DFT results

According to HSE06, a neutral O vacancy defect in BaScO₂I [Cmcm, No. 63] (30-atom supercell) has a calculated largest energy gap near the Fermi level of 3.140 eV and a calculated energy gap between occupied and unoccupied states of 0.850 eV.
According to PBEsol, Hf₄Zr₆AlVN₁₂ [C2, No. 5] has a V/N of 11 A^3/atom.
According to LDA (VWN), a 2D form of In₂TeSe [R3m, No. 160] (1 monolayer) has a direction-averaged hole mass mh (harmonic mean) of 0.212 m_e.
At the PBE level, the (010) face of W₂Mo [Cmmm, No. 65] (9.5 Å thick layer) shows an E_surf of 3.6 J m-2.
At the GLLB-SC level, δ-GaSe [P63mc] shows a calculated direct gap Eg,dir of 1.505 eV. In experiments on GaSe (P63mc), the band gap is 3.5 eV (film, 1 layer, 77 K, scanning tunnelling spectroscopy).
According to PBEsol, the (100) face of AlBP₂ [C2/m, No. 12] (5.9 Å thick layer) has an E_surf of 0.7 J m-2.
According to PBE+D3(BJ), a neutral Se vacancy defect (site 2 of 3) in HfSSe [P3m1, No. 156] (36-atom cell, chemical potentials of the pure elements) has an E_f of 3.8 eV.
According to PBE, Al3In3P5As [P1] has an E_f of -0.4 eV atom⁻¹.